Calculated properties

Task: estimate the PET-OMat-S (machine-learned potential) result for B3In2N5 [I-4m2] (2 GPa) (remark: without LO-TO splitting).
Answer: highest phonon wavenumber at q = 0 (without LO–TO splitting) 1027 cm^-1

Task: estimate the DFT (PBEsol) result for Al3CuTi2 [R-3m] (+2.25% (11-20) biaxial strain) (remark: without LO-TO splitting).
Answer: highest phonon wavenumber at q = 0 (without LO–TO splitting) 528 cm^-1

Task: estimate the DFT (PBEsol) result for calcium hafnate (CaHfO3) [R-3] (remark: without LO-TO splitting).
Answer: highest phonon wavenumber at q = 0 (without LO–TO splitting) 655 cm^-1

Q: What does DFT (PBEsol) give for AsBr2CaClPb2 [P4/mmm] (lattice fixed to that of Pb2CaSbBr2Cl) (remark: without LO-TO splitting)?
A: The highest phonon wavenumber at q = 0 (without LO–TO splitting) is 132 cm^-1.

Q: What does DFT (PBEsol) give for KLi2P [Pmmn] (remark: without LO-TO splitting)?
A: The highest phonon wavenumber at q = 0 (without LO–TO splitting) is 476 cm^-1.

Task: estimate the DFT-LDA result for Cd2Ni3Si [R-3m] (remark: without LO-TO splitting).
Answer: highest phonon wavenumber at q = 0 (without LO–TO splitting) 426 cm^-1

Q: What does PET-OMat-S (machine-learned potential) give for N5Ta2W3 [P-6m2] (remark: without LO-TO splitting)?
A: The highest phonon wavenumber at q = 0 (without LO–TO splitting) is 490 cm^-1.

Q: What does PET-OMat-S (machine-learned potential) give for MoTa2 [Fmmm] (remark: without LO-TO splitting)?
A: The highest phonon wavenumber at q = 0 (without LO–TO splitting) is 190 cm^-1.

Q: What does PET-MAD-S 1.6 (machine-learned potential) give for C3NNb2Ti2 [Cmmm] (remark: without LO-TO splitting)?
A: The highest phonon wavenumber at q = 0 (without LO–TO splitting) is 702 cm^-1.

Task: estimate the r2SCAN+D4 result for Ca2CdTe3 [P-3m1] (lattice fixed to that of Ca2MgTe3) (remark: without LO-TO splitting).
Answer: highest phonon wavenumber at q = 0 (without LO–TO splitting) 231 cm^-1

Q: What does DFT (PBEsol) give for CoSi6Sr [P4/mmm] (remark: without LO-TO splitting)?
A: The highest phonon wavenumber at q = 0 (without LO–TO splitting) is 456 cm^-1.

Q: What does r2SCAN+D3(BJ) give for BiSbSc2Se4Te2 [Cm] (remark: without LO-TO splitting)?
A: The highest phonon wavenumber at q = 0 (without LO–TO splitting) is 260 cm^-1.

Q: What does r2SCAN meta-GGA give for H6PdRb2 [Fm-3m] (uniaxially strained by -0.8% along [110]) (remark: without LO-TO splitting)?
A: The highest phonon wavenumber at q = 0 (without LO–TO splitting) is 1968 cm^-1.

Q: What does DFT (PBEsol) give for AlAuLiY [F-43m] (remark: without LO-TO splitting)?
A: The highest phonon wavenumber at q = 0 (without LO–TO splitting) is 341 cm^-1.

Task: estimate the DFT (PBEsol) result for AgNaSiTe4Zn [I-4] (remark: without LO-TO splitting).
Answer: highest phonon wavenumber at q = 0 (without LO–TO splitting) 345 cm^-1

Q: What does r2SCAN+rVV10 give for ZrV2S4Se2 [P-3m1] (-1.5% biaxial strain in the (0001) plane) (remark: without LO-TO splitting)?
A: The highest phonon wavenumber at q = 0 (without LO–TO splitting) is 393 cm^-1.

Task: estimate the vdW-DF2 result for lithium hexafluoroplumbate (Li2PbF6) [P-31m] (remark: without LO-TO splitting).
Answer: highest phonon wavenumber at q = 0 (without LO–TO splitting) 453 cm^-1

Q: What does DFT (PBEsol) give for MgO4Te [I-4] (remark: doubtful: two programs disagree under PBEsol; without LO-TO splitting)?
A: The highest phonon wavenumber at q = 0 (without LO–TO splitting) is 828 cm^-1.

Q: What does DFT (PBEsol) give for Na2O6SeSi [R3] (lattice fixed to that of Na2SiTeO6) (remark: without LO-TO splitting)?
A: The highest phonon wavenumber at q = 0 (without LO–TO splitting) is 717 cm^-1.

Q: What does DFT (PBEsol) give for magnesia (MgO) [P3m1] (shear strain of +1.2% between the [1-100] and [11-20] directions) (remark: without LO-TO splitting)?
A: The highest phonon wavenumber at q = 0 (without LO–TO splitting) is 660 cm^-1.
As measured, unstrained MgO (rocksalt, Fm-3m) has a highest zone-centre phonon of 396 cm⁻¹ (single crystal, 300 K, infrared spectroscopic ellipsometry).

Q: What does BEEF-vdW give for zinc-blende mercuric selenide (biaxially strained by +2% in the (110) plane, cell otherwise fixed) (remark: without LO-TO splitting)?
A: The highest phonon wavenumber at q = 0 (without LO–TO splitting) is 95 cm^-1.
As measured, unstrained HgSe (F-43m) has a highest zone-centre phonon of 132 cm⁻¹ (far-infrared reflectivity).

Q: What does PET-MAD-S 1.6 (machine-learned potential) give for N2RuW [P3m1] (remark: doubtful: it relaxed to a cell whose proportions differ from the given one's by over 8%; without LO-TO splitting)?
A: The highest phonon wavenumber at q = 0 (without LO–TO splitting) is 729 cm^-1.

Task: estimate the HSE06 hybrid DFT result for TaCuGe [P63/mmc] (on the lattice of ZrCuGe) (remark: without LO-TO splitting).
Answer: highest phonon wavenumber at q = 0 (without LO–TO splitting) 247 cm^-1

Q: What does r2SCAN meta-GGA give for Ba2BiNbO6 [C2/m] (uniaxially strained by +1.6% along [001]) (remark: without LO-TO splitting)?
A: The highest phonon wavenumber at q = 0 (without LO–TO splitting) is 744 cm^-1.

Task: estimate the DFT (PBEsol) result for Co2WAl [P4/mmm] (remark: without LO-TO splitting).
Answer: highest phonon wavenumber at q = 0 (without LO–TO splitting) 363 cm^-1

Q: What does DFT (PBEsol) give for InN3ScY [I4mm] (remark: without LO-TO splitting)?
A: The highest phonon wavenumber at q = 0 (without LO–TO splitting) is 577 cm^-1.

Q: What does r2SCAN meta-GGA give for Ga2HgSeTe3 [P1] (remark: without LO-TO splitting)?
A: The highest phonon wavenumber at q = 0 (without LO–TO splitting) is 229 cm^-1.

Q: What does DFT (PBEsol) give for AsAu2O8P [C2] (remark: without LO-TO splitting)?
A: The highest phonon wavenumber at q = 0 (without LO–TO splitting) is 1011 cm^-1.

Task: estimate the Stillinger-Weber (force field) result for CdSTe3Zn3 [R3m] (remark: without LO-TO splitting).
Answer: highest phonon wavenumber at q = 0 (without LO–TO splitting) 401 cm^-1

Q: What does DFT (PBEsol) give for Al5AsInSb5 [P3m1] (3 GPa) (remark: without LO-TO splitting)?
A: The highest phonon wavenumber at q = 0 (without LO–TO splitting) is 373 cm^-1.

Task: estimate the DFT (PBEsol) result for Sn2Ge5C [Cmm2] (-0.8% biaxial strain in the (100) plane) (remark: without LO-TO splitting).
Answer: highest phonon wavenumber at q = 0 (without LO–TO splitting) 494 cm^-1

Q: What does r2SCAN meta-GGA give for BiF6Ga [R-3] (-0.5% (11-20) biaxial strain) (remark: without LO-TO splitting)?
A: The highest phonon wavenumber at q = 0 (without LO–TO splitting) is 583 cm^-1.